Computed values

With PET-OMat-S (machine-learned potential), we obtain for Sc4InN5 (Immm) a ΔEf of -1.50 eV/atom. With GW (G0W0 from PBE), we obtain for cubic zinc selenide a computed smallest valence-to-conduction band gap at the same k-point of 2.111 eV. Experimentally, it has a band gap of 2.67 eV (cubic, 300 K). With DFT (PBEsol), we obtain for Sn3SSe2 (Immm) a bulk modulus K of 58 GPa. With PET-OMAD-S+D3(BJ) (machine-learned potential), we obtain for SnSi4C5 (P3m1) a cell volume per atom of 11.2 Å^3/atom. Calculations on tungsten trioxide (Pm-3m) (-1% uniaxial strain along [110]) with DFT (r2SCAN) (remark: without LO-TO splitting) yield a highest Γ-point phonon frequency of 606 cm^-1. Calculations on cubic barium titanate (started as Pm-3m) with DFT-LDA yield a ΔEf of -3.76 eV/atom. Experimentally, BaTiO3 (P4mm) has a formation enthalpy of -1659.8 kJ/mol (298 K). Calculations on Zn3HgSeSTe2 (P3m1) with MACE-MPA-0 (machine-learned potential) yield a cell volume per atom of 27.5 Å^3/atom. Calculations on VAsBr (Cmmm) (at 3 GPa) with DFT (PBEsol) yield a length of lattice vector a of 8.503 angstrom, a unit-cell edge length b of 8.801 angstrom, a cell parameter along the c axis of 3.189 angstrom, a mass per unit volume of 5.726 g/cm3, an avg. NN distance rNN of 2.420 angstrom and a minimum distance from Br to its nearest neighbors of 2.443 angstrom. Calculations on cubic zinc sulfide with DFT (r2SCAN) yield a cell volume per atom of 19.5 Å^3/atom. In experiments on ZnS (F-43m), the volume is 19.84 Å³/atom (diffraction). Calculations on Cd2AsI (P3m1) with DFT-LDA yield a ΔEf of -0.31 eV/atom. With DFT (PBE), we obtain for CrPdGe (Pnma) a ΔEf of -0.16 eV/atom. Calculations on Sn2GeSi5 (Cm) with HSEsol (remark: doubtful: the gap is so narrow that the bands may be crossed or inverted) yield a computed smallest valence-to-conduction band gap at the same k-point of 0.193 eV.